Simulation summary

crystal  space group  system  functional  remark  result  expt.
tetragonal Ba2BiNbO6  #123  constrained to the Sr2BiNbO6 lattice  LAK  -  density of states within about 0.2 eV of the Fermi level 0.123 states/eV per atom  -
AlH3  R-3c  -1% uniaxial strain along [0001]  PBE  doubtful  lattice constant a 4.488 Å  unstrained AlH3 (R-3c): a = 4.449, c = 11.804 Å (powder)
tetragonal HfZrSi2O8  #119  uniaxial [100] strain of -0.8%  PBEsol  -  volume 10.8 Å³ per atom  -
B2 CsBr  -  -  GW (G0W0@PBE)  -  calculated band gap 6.50 eV  band gap 7.3 eV
zinc-blende HfC  -  -  PBE  -  volume 16.0 Å³ per atom  -
paraelectric hexagonal YGaO3  -  3 GPa  PET-MAD-S 1.6 (machine-learned potential)  -  volume 12.2 Å³ per atom  -
orthorhombic FeBiI  #31  uniaxial [001] strain of -1.5%  PBEsol  -  lattice constant a 3.754 Å; lattice constant b 5.856 Å; lattice constant c 6.421 Å; density 9.216 g/cm³; mean distance to the nearest neighbour 2.597 Å; shortest distance from Bi to its first shell of neighbours 2.599 Å  -
Pd6GeSi5  P4mm  -  SevenNet-l3i5 (machine-learned potential)  -  formation energy -0.43 eV per atom  -
monoclinic W3NbSi8  #12  -  PET-OMat-S (machine-learned potential)  -  formation energy -0.37 eV per atom  -
rhombohedral Bi3SbSe6  #166  -  PBE+D3(BJ)  -  elastic constant C44 28.70 GPa  -
monoclinic Pt2VPdGe2Si2  #6  -  MACE-MPA-0 (machine-learned potential)  without LO-TO splitting  highest zone-center phonon 320 cm⁻¹  -
monoclinic Cu2NI  #5  -  PBE+D3(BJ)  -  density of states within about 0.2 eV of the Fermi level 0.673 states/eV per atom; mean Fermi velocity 3.331 10⁵ m/s  -
tetragonal La2TiRuO6  #123  -  MACE-MPA-0 (machine-learned potential)  -  volume 12.6 Å³ per atom  -
CsCl-type TiRu  -  -  PBE  -  volume 14.6 Å³ per atom  volume 14.47 Å³/atom (diffraction)
trigonal ZrMoN2  #164  biaxial ε∥ = +1%, (11-20) plane  LDA  -  volume 10.8 Å³ per atom  -
Ge2PBr  -  nanosheet, +2.4% uniaxial strain along the shortest lattice vector  LDA  -  ionization energy 5.78 eV  -